DFT results

* MgHg3O4 [Cmmm]: GGA-PBEsol calculated band gap 0.00 eV
* Rb2Li2SeTe [P4mm]: MS-PBEl formation energy -1.16 eV/atom
* Sr4PbTeSe4 [I4/m]: SevenNet-l3i5 (machine-learned potential) volume 32.4 Å³/atom
* SnGeSi [C2/m], (100) in-plane biaxial strain of -2.4%, no out-of-plane cell relaxation: HSE lowest optical phonon at the zone centre (negative if imaginary) 57.14 cm⁻¹
* PdNiSn4 [P4/mmm]: GGA-PBEsol formation energy -0.33 eV/atom
* β-Cr2P2O7: GGA-PBEsol (remark: not the ground state) volume 11.8 Å³/atom; vs experiment: Cr2P2O7 (C2/c): volume = 11.83 Å³/atom (140 K, diffraction)
* LuTaN2O [Pmc21]: r²SCAN (remark: without LO-TO splitting) highest zone-center phonon frequency 931 cm-1
* BaAlGaO4 [P1]: DD-RSH-CAM+SOC calculated band gap 7.60 eV
* VPbO2 [R-3m], ε = +2% along [11-20], all other strain components zero: optB88-vdW calculated band gap 0.00 eV
* AgIr2Cu [P4/mmm], keeping the RuIr2Cu lattice: HSEsol calculated band gap 0.00 eV
* TaRu5Si4 [P4/mmm]: r²SCAN lowest optical phonon at the zone centre (negative if imaginary) 22.02 cm⁻¹
* baddeleyite-type TiO2 [P21/c]: PET-OMat-S (machine-learned potential) volume 10.0 Å³/atom; vs experiment: volume = 8.68 Å³/atom (diffraction)